Crystal & Space group & measured & Functional & Cell volume per atom [A^3/atom] \\
\hline
Sc$_4$ZrN$_4$ & #12 & - & r2SCAN meta-GGA & 12.9 \\
LiMgHf2B5 & R-3m & - & r2SCAN meta-GGA & 11.7 \\
NiW$_4$S$_8$ & #186 & - & r2SCAN meta-GGA & 17.3 \\
Ba$_5$(AsO$_4$)$_3$F apatite & - & - & r2SCAN meta-GGA & 17.7 \\
RuC (ruthenium monocarbide) & #216 & - & r2SCAN meta-GGA & 11.6 \\
In$_2$AlAs$_3$ & #36 & - & r2SCAN+rVV10 & 26.2 \\
Li$_2$TiAs$_2$ & #164 & - & r2SCAN+rVV10 & 16.9 \\
Ca$_3$InO & #221 & - & r2SCAN meta-GGA & 23.0 \\
Ba8ScHf3Ta4O24 & P3m1 & - & r2SCAN meta-GGA & 14.5 \\
TaV$_4$S$_8$ & #8 & - & r2SCAN meta-GGA & 18.2 \\
C15 ZrZn$_2$ & - & volume 16.86 Å³/atom (diffraction) & r2SCAN meta-GGA & 16.6 \\
MgBe$_2$N$_2$ & #164 & volume 7.70 Å³/atom (diffraction) & r2SCAN+rVV10 & 7.5 \\
La$_2$InAlO$_6$ & #36 & - & r2SCAN+rVV10 & 14.3 \\
Cd$_3$Te$_2$Br$_2$ & #137 & - & r2SCAN+rVV10 & 32.6 \\
IrSb$_2$ & #14 & - & r2SCAN+rVV10 & 22.1 \\
BeSi4O9 & Ccc2 & - & r2SCAN meta-GGA & 12.5 \\
AuInTe$_2$ & #122 & - & r2SCAN+rVV10 & 32.8 \\
SrGa$_2$Te$_4$ & #97 & SrGa2Te4 (Cccm): volume 32.54 Å³/atom (diffraction) & r2SCAN+rVV10 & 32.5 \\
ScSn$_2$ & #180 & - & r2SCAN meta-GGA & 23.5 \\
Sc$_3$Ni$_2$Ga$_9$ & #71 & - & r2SCAN meta-GGA & 15.9 \\
Li$_4$Sc$_3$Zr$_7$Ir$_8$Cu$_3$Sn$_6$Sb$_4$ & #6 & - & r2SCAN meta-GGA & 18.5 \\
MgZr$_3$Al$_3$ & #187 & - & r2SCAN meta-GGA & 19.6 \\
Ca$_2$Cd$_2$ZrSi$_3$O$_{12}$ & #142 & - & r2SCAN meta-GGA & 11.6 \\
Ba$_2$Y$_2$O$_5$ & #12 & - & r2SCAN meta-GGA & 17.4 \\
Sr6Cr2Ge3MoO18 & P-3m1 & - & r2SCAN meta-GGA & 11.4 \\
Ga$_6$Al$_7$Sb$_{13}$ & #146 & - & r2SCAN+rVV10 & 28.9 \\
TlCrGeSeS$_3$ & #2 & - & r2SCAN meta-GGA & 26.2 \\
CsNi20N4 & P4/mmm & - & r2SCAN meta-GGA & 13.1 \\
SrMg$_2$Br$_6$ & #162 & - & r2SCAN meta-GGA & 30.3 \\
Pb$_5$Ti$_4$O$_{13}$ & #59 & - & r2SCAN+rVV10 & 13.4 \\
YHfRu$_2$ & #123 & - & r2SCAN meta-GGA & 18.1 \\
K$_8$AuO$_3$ & #166 & - & r2SCAN+rVV10 & 38.2 \\